Simulation summary

| Compound | Space group | System | Theory | Remark | Result | measured |
|---|---|---|---|---|---|---|
| ordered PbSnS₁.₅Se₀.₅ | R3m | strained +3.6% in shear between [0001] and [1-100] | PBE | - | total energy per atom referenced to zero strain 2.793 meV per atom; shear component of the stress tensor 1.009 GPa | - |
| face-centered cubic Rh | - | - | PBE | - | single-crystal elastic constant C44 181.8 GPa | C44 = 184 GPa (fcc, 300 K) |
| ordered In₀.₅Ga₀.₅S₀.₅Se₀.₅ | R3m | - | LDA | - | conduction-band effective mass 0.11 m0 | - |
| CsLiPb2Cl6 | P4/mmm | at 4.5 GPa | LDA | - | volume 28.7 Å³ per atom | - |
| Fe₂Pt₃Ni₃ | Cmmm | at 5 GPa | PBE | - | calculated E_gap 0.00 eV | - |
| cubic GeSe | - | - | MS2 | - | volume 21.7 Å³ per atom | GeSe (Pnma): volume = 22.57 Å³/atom (diffraction) |
| In6GaAlN8 | P3m1 | - | MACE-MPA-0 (machine-learned potential) | - | ΔHf -0.21 eV per atom | - |
| TaWSSe₃ | P3m1 | - | PBE+D3(BJ) | - | ΔHf -0.77 eV per atom | - |
| ordered W₀.₅Mo₀.₅Te₂ | P-3m1 | +1% biaxial strain parallel to (0001) | rev-vdW-DF2 | - | conduction-band effective mass 0.51 m0 | - |
| Pb7S4Se3 | R3m | - | PBE | doubtful | mh* (harmonic average over directions) 0.154 m0 | - |
| NaAsTe₂ | P4/mbm | at 4.5 GPa | PBEsol | - | density of states within about 0.2 eV of the Fermi energy 0.521 states/eV per atom | - |
| BiSb₃Te₆ | Cm | - | MACE-MPA-0+D3(BJ) (machine-learned potential) | - | volume 32.2 Å³ per atom | - |